First-principles data

HSE06 gives SnGeSe2 (#6) a calculated smallest direct gap of 0.05 eV.
Experimentally, SrGeO3 (Pm-3m) has a smallest direct gap of 3.5 eV (cubic perovskite). HSE06 gives cubic perovskite SrGeO3 a calculated smallest direct gap of 2.73 eV.
HSE06 predicts that Ag2HgSiSe2S2 (#5) has a calculated smallest direct gap of 1.54 eV.
Experiment gives HoScO3 (Pnma) an optical gap of 5.95 eV (extrapolated as a direct gap, at an unstated temperature, by spectroscopic ellipsometry, on a film). HSE06 predicts that HoScO3 (Pnma) (remark: 4f levels left out) has a calculated smallest direct gap of 6.40 eV.
Experimentally, PbTe (Fm-3m) has a smallest direct gap of 0.32 eV (rocksalt, 300 K). HSE06 gives altaite (PbTe) a calculated smallest direct gap of 1.15 eV.
HSE06 predicts that Ga2GeSe (#122) has a calculated smallest direct gap of 1.20 eV.
r2SCAN+U predicts that MgCoZr(PO4)3 (#161) has a calculated smallest direct gap of 1.50 eV and a calculated E_gap with SO coupling of 1.43 eV.
r2SCAN gives CaPo (#225) a calculated smallest direct gap of 2.47 eV.
HSE06 predicts that CuBe2GaSe4 (I-42m) has a calculated smallest direct gap of 2.81 eV.
Experimentally, Li2TiO3 (C2/c) has a density of 3.46 g/cm³. HSE06 gives monoclinic Li2TiO3 a calculated smallest direct gap of 5.04 eV, a mass per unit volume of 3.46 g/cm³ and a decomposition energy ΔEd (compound minus competing phases) of -49 meV atom⁻¹.
As measured, LiBC4N4 (P-43m) has a density of 1.228 g/cm³ (cubic, calculated from X-ray cell). HSE06 gives LiBC4N4 (P-43m) a calculated smallest direct gap of 8.19 eV, a mass per unit volume of 1.21 g/cm³ and a decomposition energy ΔEd (compound minus competing phases) of 448 meV atom⁻¹.
r2SCAN gives Cd2AsI (#122) a calculated smallest direct gap of 1.12 eV.